First-principles data

Within TASK, oxygen vacancy (V_O) close to the interface between amorphous Al2O3 and amorphous InGaZnO4 (distance from interface 2 into the amorphous InGaZnO4: 0.7 Å) (remark: one site in one model; the glass itself may hold the carrier; a lower structure may be missing; the same calculation in HSE06 missed its lab check) is found to have a (+2/0) charge transition level above the a-InGaZnO4 VBM of 2.21 eV.

Within GGA-PBEsol, WC-type TaN is found to have a unit-cell edge length a of 2.924 Å and a cell length c of 2.871 Å. As measured, it has a = 2.934, c = 2.883 Å (powder XRD refinement).

Within r2SCAN meta-GGA, Yb-substituted wurtzite AlN (8.33% cation-site substitution) (stress-free, Al44Yb4N48 SQS supercell, one configuration) (remark: the same calculation in r2SCAN+rVV10 missed its lab check) is found to have a square of the thickness-mode electromechanical coupling factor kt of 8.7 %.

Within scalar-relativistic r2SCAN, an isolated pair of neutral Ne and Cr atoms (lowest electronic state found, the interaction energy over the bare nuclei's repulsion) (remark: not checked against measurements) is found to have an interatomic screening function at 2.6 Å separation of 8.68e-05 and an interatomic screening function at 2.8 Å separation of 4.91e-05.